Calculated properties

Within HSE06 hybrid DFT, monoclinic Na2Dy3O(BO3)3 [Cm] (remark: 4f levels left out) is found to have a calculated bandgap of 5.2 eV.
rhombohedral KH3Cl4 [R3m] was studied in r²SCAN+rVV10, where its calculated bandgap equals 6.2 eV.
NbTcO6 [R3] was studied in vdW-DF-cx, where its calculated bandgap equals 1.5 eV.
Within HSE06 hybrid DFT, trigonal magnesium beryllium phosphide MgBe2P2 [P-3m1] is found to have a calculated bandgap of 1.3 eV.
Within GW (G0W0@r²SCAN), orthorhombic perovskite SrZrO3 [Pnma] is found to have a calculated bandgap of 5.9 eV.
Sr2LaGa2N3 [I4/mmm] was studied in r2SCAN meta-GGA, where its calculated bandgap equals 0.0 eV.
tetragonal lithium indium oxide LiInO2 [I41/amd] was studied in HSE06 hybrid DFT, where its calculated bandgap equals 3.4 eV. Experimentally, LiInO2 (I41/amd) has an optical gap of 4.0 eV (from a Tauc plot, at an unstated temperature, by diffuse reflectance, on a powder).
Within r2SCAN meta-GGA, tetragonal iridium beryllium boride Ir2BeB2 [I4/mmm] is found to have a calculated bandgap of 0.0 eV.
tetragonal potassium cadmium fluoride KCdF3 [P4/mbm] was studied in HSE06 hybrid DFT, where its calculated bandgap equals 5.3 eV.
Within HSE06 hybrid DFT, rhombohedral lead tantalum oxide Pb5Ta4O15 [R-3m] is found to have a calculated bandgap of 3.4 eV.
monoclinic BaSbS3 [P21/c] was studied in r2SCAN meta-GGA, where its calculated bandgap equals 2.2 eV.
triclinic Tl3(HSeO3)(SeO4)·2H2O [P1] was studied in HSE06 hybrid DFT, where its calculated bandgap equals 4.4 eV.
tetragonal sodium barium rhodium hydride NaBaRhH4 [P4/nmm] was studied in r2SCAN meta-GGA, where its calculated bandgap equals 1.0 eV.
Within HSE06 hybrid DFT, monoclinic W3O6(BO3)2 [Cm] is found to have a calculated bandgap of 3.8 eV.
Within HSE06 hybrid DFT, ZnGeTe2 [P3m1] is found to have a calculated bandgap of 1.5 eV.
CsGaTe2 [I4/mcm] was studied in r²SCAN+rVV10, where its calculated bandgap equals 1.2 eV.
Within HSE06 hybrid DFT, monoclinic rubidium mercury tin fluoride Rb4Hg3Sn3F18 [C2/m] is found to have a calculated bandgap of 3.4 eV.
orthorhombic aluminum oxide Al2O3 [Cmc21] was studied in HSE06 hybrid DFT, where its calculated bandgap equals 6.0 eV. Experiment gives Al2O3 (sapphire, R-3c) a band gap of 9.0 eV.
Within HSE06 hybrid DFT, Rb2LiAlH6 [Fm-3m] is found to have a calculated bandgap of 3.3 eV.
Within r2SCAN meta-GGA, monoclinic strontium hafnium tin oxide Sr2HfSnO6 [P21/c] is found to have a calculated bandgap of 3.6 eV.
Within HSE06 hybrid DFT, trigonal Ra2H3Br [P-3m1] is found to have a calculated bandgap of 3.4 eV.
orthorhombic GaSBr [Pnma] was studied in HSE06 hybrid DFT, where its calculated bandgap equals 3.3 eV.
tetragonal rhenium aluminum silicide ReAlSi [P4/nmm] was studied in r²SCAN+rVV10, where its calculated bandgap equals 0.6 eV.
Within DD-r²SCANH with spin-orbit coupling, hexagonal yttrium zinc phosphide YZn3P3 [P63/mmc] is found to have a calculated bandgap of 0.8 eV.
Within DD-r²SCANH with spin-orbit coupling, tetragonal calcium yttrium aluminum oxide CaYAlO4 [I4mm] is found to have a calculated bandgap of 6.3 eV.
wurtz-stannite Cu2HgSiS4 was studied in HSE06 hybrid DFT, where its calculated bandgap equals 1.7 eV.
Within HSE06 hybrid DFT, orthorhombic RbBiCl3F [Pmma] is found to have a calculated bandgap of 4.2 eV.
tetragonal BaC2 [I4/mmm] was studied in HSE06 hybrid DFT, where its calculated bandgap equals 2.9 eV.
Within GW (G0W0@r²SCAN), cubic Y3PS3 [Pm-3m] is found to have a calculated bandgap of 1.4 eV.
Within HSE06 hybrid DFT, tetragonal thallium mercury bromide Tl3HgBr5 [P4/mmm] is found to have a calculated bandgap of 2.3 eV.
Within r2SCAN meta-GGA, tetragonal Li7Pb5 intermetallic [P4/mmm] is found to have a calculated bandgap of 0.0 eV.
Within HSE06 hybrid DFT, rhombohedral indium fluoride InF3 [R-3c] is found to have a calculated bandgap of 6.5 eV. When it is measured, the band gap is 8.2 eV.